Calculated properties

monoclinic Sc2O3 (space group No. 12) was studied in GGA-PBEsol, where its electron effective mass equals 2.46 electron masses.
Within PET-MAD-S 1.6 (machine-learned potential), Zr6CuP2 (space group P-62m) (remark: without LO-TO splitting) is found to have a highest zone-center phonon of 299 cm⁻¹.
Within r²SCAN, orthorhombic ZrTi2N (space group No. 65) is found to have a bulk modulus of 149 GPa.
A15 V3Sn (space group Pm-3n) was studied in BEEF-vdW, where its volume equals 15.3 Å³ per atom. Experimentally, V3Sn (Pm-3n) has a volume of 15.39 Å³/atom (diffraction).
Within vdW-DF-cx, rhombohedral COTe (space group No. 160) (+2% uniaxial strain along [11-20], other dimensions held) (remark: doubtful) is found to have an electron effective mass of 1.20 electron masses.
Within rVV10, Sc2SeTe2 (space group R-3m) is found to have a lowest optical phonon at the zone centre (negative if imaginary) of 51.28 cm⁻¹.
Within r2SCAN+D3(BJ), orthorhombic ZrS3 (space group No. 63) (at 1.5 GPa) is found to have a computed band gap of 1.16 eV. Measurements on ZrS3 (P21/m) at ambient pressure find a band gap of 1.91 eV.
Within HSE, MgCdZn4Se6 (space group P3m1) is found to have a volume of 24.6 Å³ per atom.